Simulation summary

At the HSE06@PBE level, SnSi4Ge5 (space group I-4) (-1% uniaxial strain along [001]) shows a calculated smallest valence-to-conduction band gap at the same k-point of 1.844 eV.
At the SevenNet-l3i5 (machine-learned potential) level, ordered Ge0.5Si0.5O2 (space group C2, No. 5) (uniaxial strain ∥ [100]: +2.4%, transverse dimensions constant) shows an energy relative to the unstrained structure of 1.939 meV atom⁻¹ and an axial stress under uniaxial loading (tensile positive) of 1.637 GPa.
At the DFT-PBEsol level, LaMnPS (space group P4/nmm, No. 129) shows a calculated density of 5.943 g/cm3, a mean nearest-neighbor separation of 2.553 Å, a lattice parameter along the a axis of 3.805 Å, a cell parameter along the c axis of 9.913 Å and a Mn-site bond length averaged over the 4 nearest neighbours of 2.300 Å.
According to optB86b-vdW, a sheet of NbMoS4 has a WF of 6.17 eV.
At the DFT-r2SCAN level, Ti2NbCo8Cu (space group Pmm2, No. 25) ((001) in-plane biaxial strain of +1%) shows a lattice parameter along the a axis of 4.673 Å, a length of lattice vector b of 4.678 Å, a cell parameter along the c axis of 6.507 Å, a calculated density of 8.447 g/cm3, a mean nearest-neighbor separation of 2.418 Å and a shortest Co–neighbor distance in the first coordination shell of 2.301 Å.
According to MACE-MPA-0 (machine-learned potential), Co5Pt3Ni2 (space group P2/m) has a GH of 109.3 GPa, an E_Hill of 282.7 GPa, an isotropic Poisson ratio (VRH) of 0.293, a longitudinal wave velocity of the polycrystalline aggregate of 5.333 km s⁻¹, a polycrystalline transverse sound velocity of 2.885 km s⁻¹ and a ΘD (elastic) of 411.8 K.
At the MACE-MPA-0 (machine-learned potential) level, La2CoCuSb4 (space group P-4m2, No. 115) ((001) in-plane biaxial strain of -0.75%) shows an energy relative to the unstrained structure of 1.015 meV atom⁻¹ and an average in-plane stress (σxx + σyy)/2 (tensile > 0) of -0.873 GPa.
According to DFT-r2SCAN, ThHf2O6 (space group C2/m, No. 12) (remark: doubtful) has an electron band mass of 2.33 m_e.
According to PBE+D3(BJ), PbCdI4 (space group R-3m, No. 166) has an elastic stiffness constant C13 of 8.58 GPa, an elastic stiffness constant C33 of 20.77 GPa, an elastic stiffness constant C44 of 5.62 GPa and an isotropic Poisson ratio (VRH) of 0.298.
According to DFT-PBEsol, SnGe3Si2Sb8 (space group Pm, No. 6) has a volume per atom of 29.2 Å³/atom.
According to PET-OMAD-S (machine-learned potential), GaAlAsSb (space group P3m1, No. 156) (-1.6% [0001] uniaxial strain) has an energy relative to the unstrained structure of 2.179 meV atom⁻¹ and an axial stress under uniaxial loading (tensile positive) of -1.716 GPa.
At the PBE+D3(BJ) level, Ti2VSnSe8 (space group P-3m1, No. 164) ((0001) in-plane biaxial strain of -3.6%) shows a lattice strain perpendicular to the (0001) planes of 3.078 %.
As measured, KScF4 (C2/m) has a volume of 16.71 Å³/atom (293 K, diffraction). According to DFT-PBE, KScF4 (space group I-4m2, No. 119) has a volume per atom of 17.6 Å³/atom.
When CuInO2 (R-3m) is measured, the volume is 13.60 Å³/atom (diffraction). According to PET-OMat-S (machine-learned potential), 2H delafossite CuInO2 has a volume per atom of 14.2 Å³/atom.
At the PBE+U level, TiSiO4 (space group F-43m, No. 216) shows a GH of 25.88 GPa, an E_Hill of 72.05 GPa, an elastic stiffness constant C11 of 133.5 GPa, an elastic stiffness constant C12 of 100.0 GPa and an elastic stiffness constant C44 of 34.67 GPa.
According to DFT-PBEsol, Pt2CdCoO4 (space group P2/m) has a calculated density of 11.05 g/cm3, a mean nearest-neighbor separation of 1.934 Å, a lattice parameter along the a axis of 5.480 Å, a length of lattice vector b of 2.855 Å, a cell parameter along the c axis of 6.332 Å and a lattice parameter β (conventional cell) of 108.5 degrees.
At the DFT-PBE level, In2Ag4Cl5Br (space group P3m1, No. 156) shows an electron band mass of 0.40 m_e.
According to DFT-r2SCAN, a sheet of Bi3SbS3Te3 (under an in-plane biaxial strain of +2%) (remark: doubtful) has an electron affinity (EA) of 5.13 eV.
At the DFT-PBEsol level, AsNbS4 (space group I-4) shows a calculated density of 3.212 g/cm3, a mean nearest-neighbor separation of 2.301 Å, a lattice parameter along the a axis of 5.413 Å, a cell parameter along the c axis of 10.45 Å and an As-site bond length averaged over the 4 nearest neighbours of 2.386 Å.
According to DFT-PBE, Pb2NbTiO6 (space group P4/mmm, No. 123) (+3.6% biaxial (110) strain at constant perpendicular cell length) (remark: doubtful: the k-mesh, or the interpolation on it, may be too coarse) has a density of electronic states g(E) within roughly 0.2 eV on either side of the Fermi level of 0.258 states/eV per atom.
According to PBE+U, Ba5CoPb3O12 (space group Cm) has a lattice parameter along the a axis of 10.79 Å, a length of lattice vector b of 18.52 Å, a cell parameter along the c axis of 3.744 Å and a lattice parameter β (conventional cell) of 90.10 degrees.
When ZnAl2Se4 (I-4) is measured, the volume is 23.58 Å³/atom (diffraction). At the DFT (LDA) level, ZnAl2Se4 (space group I-4, No. 82) shows a volume per atom of 22.9 Å³/atom.
According to DFT-PBE, In3Al2P3As2 (space group Cm) (+1.5% biaxial strain in the (001) plane) has a mh* (harmonic average over directions) of 0.180 m_e.
According to DFT-PBEsol, Ta3NbSe16I2 (space group F222, No. 22) (-1% [001] uniaxial strain) has a longest center-to-vertex distance in the Ta coordination polyhedron of 2.704 Å and an average lateral strain of 0.147 %.
Experimentally, HfN (B1, Fm-3m) has a Debye temperature of 421 K (calorimetric, computed per mole of metal atoms, not per mole of all atoms, low-temperature specific heat). At the RPBE level, HfN (space group P63mc, No. 186) shows a longitudinal wave velocity of the polycrystalline aggregate of 4.772 km s⁻¹, a polycrystalline transverse sound velocity of 2.069 km s⁻¹ and a ΘD (elastic) of 281.3 K.
In experiments on BeSiN2 (wurtzite, P63mc), the density is 3.12 g/cm³ (pycnometric). According to DFT-r2SCAN, BeSiN2 (space group P-6m2, No. 187) has a lattice parameter along the a axis of 2.907 Å, a cell parameter along the c axis of 5.199 Å, a calculated density of 2.842 g/cm3 and a mean nearest-neighbor separation of 1.678 Å.
According to DFT-PBE, InCu7O4 (space group C2/m, No. 12) has a bulk modulus B0 of 80 GPa.
According to DFT-PBE, SrAuBi (space group P63/mmc, No. 194) ((10-10) in-plane biaxial strain of -1%) has an energy relative to the unstrained structure of 1.439 meV atom⁻¹ and an average in-plane stress (σxx + σyy)/2 (tensile > 0) of -0.700 GPa.
At the DFT-HSE06 level, K2S (space group Fm-3m) shows a calculated smallest valence-to-conduction band gap at the same k-point of 3.365 eV.
According to DFT-PBEsol, CaCuP (space group P63/mmc, No. 194) ((0001) in-plane biaxial strain of -1%) has a volume per atom of 17.6 Å³/atom.
According to DFT-PBE, Bi3SbPO4Cl (space group Cm) (-1.2% biaxial strain in the (001) plane) has a longest center-to-vertex distance in the Bi coordination polyhedron of 2.363 Å and a lattice strain perpendicular to the (001) planes of 0.799 %.
At the WC level, Zr2FePt3 (space group R-3m, No. 166) (remark: doubtful) shows a density of electronic states g(E) within roughly 0.2 eV on either side of the Fermi level of 1.294 states/eV per atom.